Calculated properties

LAK predicts that Ag5IO6 [R-3c] has a formation energy of -0.43 eV per atom.
r²SCAN0 gives orthorhombic CsCuZrS3 [#63] a cell volume per atom of 24.0 A^3/atom.
r²SCAN+U predicts that rutile CrO2 has a vL of 9.05 km/s, a vT of 4.91 km/s and a Debye temperature θD of 756 K.
rev-vdW-DF2 predicts that phenakite (Be2SiO4) has a formation energy of -2.93 eV per atom. Experimentally, Be2SiO4 (R-3) has a formation enthalpy of -2149.3 kJ/mol, or -3.1823 eV/atom (298.15 K).
SCAN predicts that hübnerite (MnWO4) has a cell volume per atom of 11.3 A^3/atom. Measurements on it find a volume of 11.53 Å³/atom (diffraction).
hybrid DFT (HSE06) predicts that monoclinic Pb2NbO2(SeO3)2Cl [#4] (on the r2SCAN structure) has a theoretical energy band gap of 3.59 eV. In experiments on Pb2NbO2(SeO3)2Cl (monoclinic), the band gap is 3.67 eV.
HSE06+D3 gives tetragonal Sr2ZnSn2OS6 [#113] a theoretical energy band gap of 3.24 eV. Measurements on it find a band gap of 3.52 eV (tetragonal).
RPBE predicts that PbHfO3 [Pbam] has a compression modulus of 99 GPa. Measurements on it find a bulk modulus of 142 GPa (orthorhombic perovskite).
RPBE gives skutterudite CoAs3 [#204] an elastic tensor component C33 of 228 GPa, an elastic tensor component C44 of 74.1 GPa and an elastic tensor component C66 of 74.1 GPa.
optB86b-vdW predicts that L21 Pd2HfIn has a cell length a of 6.540 Å. Experiment gives Pd2HfIn (Fm-3m) a = 6.534 Å (polycrystal, powder X-ray diffraction).
DFT (LDA) gives cubic TlMnCl3 a cell length a of 4.816 Å. In experiments on it, a = 5.025 Å (X-ray powder photographs).
optB88-vdW predicts that tetragonal LiOH [#129] has a theoretical energy band gap of 4.23 eV.
B3LYP predicts that alpha-BiB3O6 [#5] (remark: it relaxed far from the starting structure) has a formation energy of -2.32 eV per atom.
DFT-PBEsol predicts that kalininite (ZnCr2S4) (remark: the highest of several) has an ωLO(Γ) of 387 1/cm.
hybrid DFT (HSE06) gives beta-CdP2 [#96] a cell volume per atom of 23.4 A^3/atom. When CdP2 (P43212) is measured, the volume is 23.04 Å³/atom (diffraction).
DFT-PBEsol gives cubic KTaO3 a formation energy of -2.74 eV per atom. As measured, it has a formation enthalpy of -1408 kJ/mol, or -2.919 eV/atom (perovskite, powder, calorimetry).
vdW-DF3-opt2 predicts that orthorhombic Cs2HgSn3S8 [#19] has a formation energy of -0.65 eV per atom.
rVV10 gives H-phase Ti2AlN a cell volume per atom of 13.3 A^3/atom.
RPBE gives CsH2PO4 [P21/m] a cell volume per atom of 16.8 A^3/atom. In experiments on it, the volume is 14.67 Å³/atom (diffraction).
SCAN predicts that helvine (Be3Mn4Si3O12S) has a theoretical energy band gap of 3.35 eV.
HSEsol gives cubic TbN [#225] a cell length a of 4.886 Å. Measurements on TbN (Fm-3m) find a = 4.92 Å.
MS2 predicts that hcp Tb [#194] (remark: 4f moments left out) has a m_spin(Tb) of 0.00 μ_B. Experimentally, it has an ordered moment of 9.5 μB (hcp, for Tb, neutron diffraction).
HSE06+D3 gives rhombohedral CrBr3 [#148] (remark: D3 may have made this false) a theoretical energy band gap of 3.05 eV. Experiment gives it an optical gap of 1.48 eV (1.6 K, photoluminescence).
r²SCAN+rVV10 predicts that tetragonal Rb2Cu2TiS4 [#132] has a cell length a of 5.553 Å and a c of 13.148 Å. As measured, it has a = 5.605, c = 13.154 Å (153 K, diffraction).
SCAN predicts that natalyite (NaVSi2O6) has an elastic tensor component C33 of 291 GPa, an elastic tensor component C44 of 67.8 GPa and an elastic tensor component C66 of 102 GPa.
DFT-PBE gives CuAl2-type Mn2B a cell length a of 5.064 Å and a c of 4.151 Å. In the lab, it shows a = 5.148, c = 4.208 Å (CuAl2 type, X-ray diffraction).
PBE0 predicts that CeCu2Si2 [I4/mmm] has a cell volume per atom of 16.7 A^3/atom. Measurements on it find a volume of 16.59 Å³/atom (198 K, diffraction).
vdW-DF2 gives rhombohedral GdFe3(BO3)4 [#155] a cell volume per atom of 10.7 A^3/atom. In experiments on it, the volume is 9.87 Å³/atom (297 K, diffraction).
rev-vdW-DF2 predicts that L12 YPt3 [#221] has a cell length a of 4.098 Å. Experimentally, it has a = 4.075 Å (ordered Cu3Au type).
B3LYP predicts that cubic Ca4Al6WO16 [#217] has a cell volume per atom of 15.5 A^3/atom. Experimentally, it has a volume of 14.85 Å³/atom (diffraction).
r²SCANh predicts that β-Ag2MoO4 has a cell volume per atom of 14.4 A^3/atom. In the lab, Ag2MoO4 (Fd-3m) shows a volume of 14.45 Å³/atom (298 K, diffraction).
RPBE gives C15 CaAl2 a cell volume per atom of 22.1 A^3/atom. In the lab, it shows a volume of 21.49 Å³/atom (diffraction).